Within LDA, LaScZn4 in P6/mmm is found to have a volume per atom of 19 Å3/atom. Zn5CdTe5Se in Cm was studied in PET-MAD-S 1.6 (machine-learned potential), where its volume per atom equals 29 Å3/atom. MgRh2Si in P4/mmm was studied in r²SCAN, where its volume per atom equals 14 Å3/atom. Within HSE06, In3Al2N3As2 in R3m is found to have a volume per atom of 18 Å3/atom. When ZrGeO4 (I41/a) at ambient pressure is measured, the volume is 10.41 Å³/atom (diffraction). Within rigid-ion Morse (force field), ZrGeO4 in Cmmm (at 4 GPa) is found to have a volume per atom of 11 Å3/atom. In experiments on TiO2 (P42/mnm) at ambient pressure, the volume is 10.41 Å³/atom (diffraction). rutile TiO2 in P42/mnm (at 2.5 GPa) was studied in HSE06, where its volume per atom equals 10 Å3/atom. Ti2PdSi2 in Immm was studied in HSE06, where its volume per atom equals 15 Å3/atom. cubic Li3Bi in Fm-3m was studied in PET-OMAD-S (machine-learned potential), where its volume per atom equals 18 Å3/atom. Within SCAN+rVV10, ordered Hf0.5Zr0.5RuSn in P-4m2 is found to have a volume per atom of 21 Å3/atom. Within LDA, CuSiAsTe in R3m is found to have a volume per atom of 23 Å3/atom. Within HISS, Bi2Te2Se in Immm is found to have a volume per atom of 34 Å3/atom. Measurements on unstrained WOCl4 (I4) find a volume of 23.94 Å³/atom (diffraction). Within r2SCAN+rVV10, WOCl4 in I4 (+0.5% biaxial strain in the (001) plane) is found to have a volume per atom of 23 Å3/atom. Within MACE-MPA-0 (machine-learned potential), PbGeTe4 in I422 is found to have a volume per atom of 31 Å3/atom. TiGa2 in Cmmm was studied in r2SCAN+D3(BJ) (remark: doubtful: the cells may differ in a second way, such as a distortion that only some of them made, so their differences needn't come from the stated change), where its volume per atom equals 15 Å3/atom. AgCuGa2Se4 in I-42m was studied in PET-OMAD-S (machine-learned potential), where its volume per atom equals 23 Å3/atom. MoRuAg in I4mm was studied in GGA-PBEsol, where its volume per atom equals 15 Å3/atom. Within BEEF-vdW, LaScPt2 in Amm2 is found to have a volume per atom of 23 Å3/atom. IrPdCuGa in F-43m (at 10 GPa) was studied in optPBE-vdW, where its volume per atom equals 13 Å3/atom. MgCuZnCdSe4 in I-4 (at 2 GPa) was studied in GGA-PBEsol, where its volume per atom equals 23 Å3/atom. Sc3TiZn4 in P4/mmm was studied in MACE-MPA-0 (machine-learned potential), where its volume per atom equals 18 Å3/atom. In experiments on Ac2O3 (P-3m1), the volume is 18.16 Å³/atom (diffraction). Ac2O3 in P-3m1 was studied in SevenNet-l3i5 (machine-learned potential), where its volume per atom equals 19 Å3/atom. Y2CuTe in R3m was studied in GGA-PBEsol, where its volume per atom equals 26 Å3/atom. Experimentally, PdZn (P4/mmm) has a volume of 14.06 Å³/atom (diffraction). L10 PdZn was studied in vdW-DF-C09, where its volume per atom equals 14 Å3/atom. Experimentally, SnO2 (P42/mnm) has a volume of 11.92 Å³/atom (diffraction). Within r2SCAN0, rutile SnO2 in P42/mnm is found to have a volume per atom of 12 Å3/atom. Cu4As in I4/m was studied in SOGGA, where its volume per atom equals 12 Å3/atom. In experiments on H2P2ZrO6 (P-3m1), the volume is 12.89 Å³/atom (diffraction). H2P2ZrO6 in P-3m1 was studied in LDA, where its volume per atom equals 12 Å3/atom. Experimentally, NaCdPO4 (Pna21) has a volume of 12.71 Å³/atom (diffraction). Within optB88-vdW, NaCdPO4 in I-4 is found to have a volume per atom of 16 Å3/atom. Within PET-OMAD-S (machine-learned potential), Pb5SSe3Te in I4mm is found to have a volume per atom of 29 Å3/atom. In the lab, unstrained NiGe (Pnma) shows a volume of 13.40 Å³/atom (diffraction). orthorhombic NiGe in Pnma (+1% uniaxial strain along [001]) was studied in PET-OMAD-S (machine-learned potential), where its volume per atom equals 13 Å3/atom. YRhAu2 in P4/mmm was studied in HSE06, where its volume per atom equals 18 Å3/atom. Within GGA-PBEsol, ordered Sn0.5Ge0.5MoO4 in Imm2 (remark: not the ground state) is found to have a volume per atom of 11 Å3/atom. When SrNiF6 (R-3m) is measured, the volume is 12.02 Å³/atom (diffraction). Within r²SCAN, SrNiF6 in R-3 is found to have a volume per atom of 13 Å3/atom.